rhombohedral MgO6Sn2Zn (R3), (0001)-plane biaxial strain: +3.6% by PBE+D3 -> computed minimum direct band gap 1.359 eV
orthorhombic Si4Ta3V (Pmm2) by LDA -> ρ_calc 9.933 g cm⁻³, average nearest-neighbor distance ⟨dNN⟩ 2.570 angstrom, cell length a 3.141 angstrom, unit-cell edge length b 7.886 angstrom, unit cell dimension c 4.766 angstrom, mean bond length between the V site and its 10 nearest neighbours 2.665 angstrom
Sb2Te3 (R-3m), at 1.5 GPa by CHGNet 0.3.0+D3(BJ) (machine-learned potential) (remark: without LO-TO splitting) -> highest optical phonon frequency at Γ 131 cm-1 [measured: Sb2Te3 (rhombohedral, R-3m) at ambient pressure: highest zone-centre phonon 165 cm⁻¹ (Raman spectroscopy)]
monoclinic CMoNNb (C2) by LDA -> mean density of states in a window of roughly ±0.2 eV centred on EF 0.173 states/eV per atom